First-principles data

[the RPA on the volume (on PBEsol's orbitals)] NaGeSbO5 (C2/c): RPA atomic volume = 12.28 Å³/atom [lab value: volume 12.21 Å³/atom (diffraction)]
[GGA-PBE] Sm2MgS4 (Fd-3m): atomic volume = 26.3 Å³/atom
[DD-r2SCANH with spin-orbit coupling] Li2YInO4 (I-4m2): theoretical band gap = 5.30 eV
[r²SCAN] NaAlSeCl2 (Ima2): density ρ = 2.50 g/cm3, energy relative to competing phases = 13 meV/atom, atomization energy per atom = 3.61 eV per atom